{"compound": "monoclinic La2MgGeO6", "space_group": "Cc, No. 9", "method": "r2SCAN", "cell volume per atom [Å³ per atom]": 12}
{"compound": "monoclinic Sn3S5", "space_group": "Cc, No. 9", "method": "r2SCAN+rVV10", "cell volume per atom [Å³ per atom]": 28}
{"compound": "monoclinic Zr3Mo2Co2Si2", "space_group": "P2_1, No. 4", "method": "r2SCAN", "cell volume per atom [Å³ per atom]": 16}
{"compound": "hexagonal MgBe3GeB3P3O18", "space_group": "P-6c2, No. 188", "method": "HSE06", "cell volume per atom [Å³ per atom]": 10}
{"compound": "cubic Ba2SrSeO6", "space_group": "Fm-3m, No. 225", "method": "r2SCAN", "cell volume per atom [Å³ per atom]": 15}
{"compound": "monoclinic Sc3AsO6", "space_group": "P2_1/c, No. 14", "method": "r2SCAN+rVV10", "cell volume per atom [Å³ per atom]": 12}
{"compound": "orthorhombic W3O5", "space_group": "Pnma, No. 62", "method": "r2SCAN", "cell volume per atom [Å³ per atom]": 13}
{"compound": "monoclinic Au2Hf2O5", "space_group": "C2/m, No. 12", "method": "r2SCAN", "cell volume per atom [Å³ per atom]": 15}
{"compound": "monoclinic LaSc2NbS6", "space_group": "Cm, No. 8", "method": "r2SCAN+rVV10", "cell volume per atom [Å³ per atom]": 23}
{"compound": "triclinic La2FeS4", "space_group": "P-1, No. 2", "method": "r2SCAN+rVV10", "cell volume per atom [Å³ per atom]": 23}
{"compound": "orthorhombic RhZn3As3", "space_group": "Pca2_1, No. 29", "method": "r2SCAN+rVV10", "cell volume per atom [Å³ per atom]": 18}
{"compound": "monoclinic CoScZrO5", "space_group": "P2_1, No. 4", "method": "r2SCAN+U", "cell volume per atom [Å³ per atom]": 13}
{"compound": "Fe4Rh3Ir9", "space_group": "P-42m", "method": "r2SCAN", "cell volume per atom [Å³ per atom]": 14}
{"compound": "triclinic Cu3ZrO4", "space_group": "P1, No. 1", "method": "r2SCAN", "cell volume per atom [Å³ per atom]": 12}
{"compound": "monoclinic CeNb2Sb4", "space_group": "C2/m, No. 12", "method": "r2SCAN+rVV10", "cell volume per atom [Å³ per atom]": 24}
{"compound": "Nb3InBi", "space_group": "Cmce", "method": "r2SCAN+rVV10", "cell volume per atom [Å³ per atom]": 22}
{"compound": "triclinic Si3As2S3", "space_group": "P-1, No. 2", "method": "r2SCAN+rVV10", "cell volume per atom [Å³ per atom]": 24}
{"compound": "trigonal ZnFeIn2Ga2O7N", "space_group": "P3m1, No. 156", "method": "r2SCAN+U", "cell volume per atom [Å³ per atom]": 12}
{"compound": "orthorhombic Pr3Ni4As4", "space_group": "Immm, No. 71", "method": "r2SCAN", "cell volume per atom [Å³ per atom]": 18}
{"compound": "monoclinic AgTaSb2Te6", "space_group": "P2_1/m, No. 11", "method": "r2SCAN+rVV10", "cell volume per atom [Å³ per atom]": 30}
{"compound": "triclinic CaNi5N4", "space_group": "P-1, No. 2", "method": "r2SCAN", "cell volume per atom [Å³ per atom]": 12}
{"compound": "hexagonal beryllium monoxide", "space_group": "P6_222, No. 180", "expt.": "BeO (P63mc): volume 6.90 Å³/atom (diffraction)", "method": "r2SCAN", "cell volume per atom [Å³ per atom]": 6}
{"compound": "trigonal AlMo5O9", "space_group": "P-3, No. 147", "method": "r2SCAN+U", "cell volume per atom [Å³ per atom]": 11}
{"compound": "mullite-type Bi2Fe4O9", "expt.": "volume 13.34 Å³/atom (diffraction)", "method": "r2SCAN", "cell volume per atom [Å³ per atom]": 14}
{"compound": "monoclinic Ca2SnS4", "space_group": "P2/m, No. 10", "method": "r2SCAN+rVV10", "cell volume per atom [Å³ per atom]": 22}
{"compound": "Sc2Si5Sb3", "space_group": "P-1", "method": "r2SCAN+rVV10", "cell volume per atom [Å³ per atom]": 24}
{"compound": "tetragonal BaIr2Si2", "space_group": "I4/mmm, No. 139", "system": "ISPIN = 1", "method": "r2SCAN", "cell volume per atom [Å³ per atom]": 20}
{"compound": "monoclinic CuMnOSe", "space_group": "P2/c, No. 13", "method": "r2SCAN+rVV10", "cell volume per atom [Å³ per atom]": 17}
{"compound": "monoclinic Hf2O3(TeO3)", "space_group": "P2_1/c, No. 14", "method": "r2SCAN+rVV10", "cell volume per atom [Å³ per atom]": 12}
{"compound": "half-Heusler HfIrAs", "method": "r2SCAN", "cell volume per atom [Å³ per atom]": 19}
{"compound": "orthorhombic In2SiO3", "space_group": "Cmc2_1, No. 36", "method": "r2SCAN", "cell volume per atom [Å³ per atom]": 18}
{"compound": "triclinic Cr2SiSe5", "space_group": "P-1, No. 2", "method": "r2SCAN+rVV10", "cell volume per atom [Å³ per atom]": 23}